DFT results

Q: What does HSE06+D3 give for Sc2H2FBr3 (space group #156)?
A: The computed band gap is 4.01 eV.

Task: estimate the r2SCAN+rVV10 result for AlPtCoTi (space group #216) (under uniaxial strain of -1.2% in the [001] direction).
Answer: computed band gap 0.00 eV

Q: What does HSE06+D3 give for AlGa7Te3Se5 (space group #156) (at 8 GPa)?
A: The computed band gap is 0.75 eV.

Task: estimate the HISS result for Sn2SO5 (space group #114).
Answer: computed band gap 5.04 eV

Task: estimate the WC result for a freestanding sheet of GaB3N2P2.
Answer: computed band gap 1.71 eV

Task: estimate the SCAN+rVV10 result for ZnLiNaS2 (space group #119).
Answer: computed band gap 2.67 eV
When ZnLiNaS2 (alloy, P-3m1) is measured, the band gap is 3.41 eV (UV-Vis transmission).

Task: estimate the PBEsol result for CaMg6Lu (space group P-6m2).
Answer: computed band gap 0.00 eV

Task: estimate the PBEsol result for Bi2TeO6 (space group #41) (ε_biax = -0.75% in the (001) plane).
Answer: computed band gap 1.30 eV

Task: estimate the HSE06+D3 result for HgB2C8N8 (space group #164) (at 0.5 GPa).
Answer: computed band gap 6.40 eV

Task: estimate the HSE06 result for SnMg2K2Rb2Si (space group #38).
Answer: computed band gap 0.45 eV

Q: What does LDA give for SnGa2ZnN4 (space group #6)?
A: The computed band gap is 0.52 eV.

Task: estimate the PBEsol result for TiB (space group Pnma) (+3% uniaxial strain along [100]).
Answer: computed band gap 0.00 eV
Experimentally, unstrained TiB (Pnma) has a band gap of 0 eV (a metal, no gap).

Q: What does PBEsol+SOC give for MoBaF6 (space group #148)?
A: The computed band gap is 0.00 eV.

Q: What does MS-B86bl give for SbOBr (space group #129)?
A: The computed band gap is 1.60 eV.

Task: estimate the SCAN result for SnAl2MgO6 (space group #164).
Answer: computed band gap 0.71 eV

Task: estimate the PBEsol+DMFT result for Mo2Ba2CO5 (space group #123).
Answer: computed band gap 0.00 eV